Computed values

Within DFT-PBEsol, YTi2TaO8 (yttrium titanium tantalum oxide) [I-4m2] is found to have a static dielectric constant of 20.
Within DFT (r2SCAN), FrAu3S2 [P-3m1] (remark: without LO-TO splitting) is found to have a highest zone-center phonon of 329 cm-1.
Al4BAs4Sb [R3m] was studied in DFT (r2SCAN), where its lowest optical phonon at the zone centre (negative if imaginary) equals 46.57 cm⁻¹.
Within r2SCAN+D3(BJ), V3S2Se4 [P-3m1] is found to have a calculated band gap of 0.0 eV.
Within DFT (r2SCAN), ScBiO3 (scandium bismuth oxide) [Cc] ((001) plane strained biaxially by +1.5%) is found to have an energy relative to the unstrained cell of 3.109 meV/atom and a mean in-plane stress, positive in tension of 2.370 GPa.
ScCd2 [P6/mmm] was studied in AM05, where its density of states within about 0.2 eV of the Fermi level equals 0.776 states/eV per atom, its mean Fermi velocity equals 4.722 10⁵ m/s, its Drude plasma energy (mean over directions) equals 5.246 eV, its Drude plasma energy (in the basal plane) equals 4.328 eV, its Drude plasma energy (along c) equals 6.716 eV and its resistivity times mean free path, ρλ (mean over directions) equals 10.30 10⁻¹⁶ Ω m².
GdTeSe2O [P4/nmm] was studied in DFT (r2SCAN), where its formation energy equals -1.7 eV/atom.
Within PET-OMAD-S (machine-learned potential), InGaAl2P4 (indium gallium aluminum phosphide) [I-4] is found to have a volume of 21 Å³/atom.
CB4Cl6O [R3m] (at p = 4.5 GPa) was studied in PET-OMat-S+D3(BJ) (machine-learned potential), where its volume equals 17 Å³/atom. Experiment gives CB4Cl6O (R3m) at ambient pressure a volume of 22.69 Å³/atom (292 K, diffraction).
Within MACE-MPA-0 (machine-learned potential), As2O3 [P31c] (at 5 GPa) is found to have a volume of 14 Å³/atom. When As2O3 (P21/c) at ambient pressure is measured, the volume is 15.30 Å³/atom (diffraction).
Pt2AgAu5 [I4/mmm] (-2% uniaxial strain along [110]) was studied in TM, where its volume equals 16 Å³/atom.
LuAlO3 [Imma] was studied in r2SCAN+D3(BJ)-ATM (remark: without LO-TO splitting), where its highest zone-center phonon equals 783 cm-1.
Within r2SCAN+SOC, TiTaGe2 (titanium tantalum germanide) [Pmmm] is found to have a density of states within about 0.2 eV of the Fermi level of 0.498 states/eV per atom and a mean Fermi velocity of 5.385 10⁵ m/s.
the Mo-Ni-Cu compound MoNiCu2 [P4mm] was studied in MS-B86bl, where its mean Fermi velocity equals 3.752 10⁵ m/s.
Within DFT (r2SCAN), the Nb-Ru-Ir-Co compound NbRuIrCo [Pmmm] (at p = 6 GPa) is found to have a lattice constant a of 3.740 Å, a lattice constant b of 3.766 Å, a lattice constant c of 3.830 Å, a density of 13.70 g/cm³, a mean distance to the nearest neighbour of 2.654 Å and a shortest distance from Ru to its first shell of neighbours of 2.654 Å.
Within optB88-vdW, Sr4BiMoH4 [Cmmm] (remark: doubtful: it includes the strain energy of another functional's geometry) is found to have a formation energy of -0.3 eV/atom.